WC gives PtNi2 (space group I4/mmm) an electronic DOS in a window of about ±0.4 eV centered on the Fermi energy of 1.459 states/eV per atom, a spin polarisation of the electronic states near the Fermi level of -46.58 % and a max. atomic spin moment ms of 0.663 μB.
SevenNet-0 (machine-learned potential) gives LaNdFeO4 (space group #107) a mean atomic volume of 14.7 Å³ per atom.
GGA-PBE gives Fe4Pd (space group R-3m) a magnetization M of 2.24 μ_B/atom.
In experiments on AgI (P63mc), the band gap is 2.8 eV. GW (G0W0 from PBE) gives tetragonal AgI (space group P4/nmm) a calculated direct band gap of 2.125 eV.
GGA-PBEsol predicts that HfTiGeSi3 (space group #5) ((001) plane strained biaxially by +2.4%, remaining dimensions unchanged) has an electronic DOS in a window of about ±0.2 eV centered on the Fermi energy of 0.354 states/eV per atom.
r2SCAN meta-GGA gives Cs2AuPBr6 (space group #123) a mean atomic volume of 31.9 Å³ per atom.
Measurements on unstrained CuBr (F-43m) find a band gap of 3.0 eV (approximate). PBE+D4 predicts that CuBr-IV (space group P4/nmm) (+1.5% biaxial strain in the (001) plane) (remark: doubtful: the cell may not be fully relaxed) has a calculated Eg of 0.89 eV.
Experiment gives SrZrO3 (I4/mcm) a density of 5.3 g/cm³ (tetragonal perovskite, 1173 K, theoretical density) and a = 5.85, c = 8.295 Å (tetragonal, high-temperature form, above 900 C). GGA-PBEsol gives tetragonal SrZrO3 (space group I4/mcm) a ρ_calc of 5.481 g/cm³, a nearest-neighbor distance averaged over all atoms of 2.187 Å, a lattice parameter a of 5.744 Å, a unit cell dimension c of 8.332 Å and a shortest distance between zirconium and a neighbouring atom of 2.083 Å.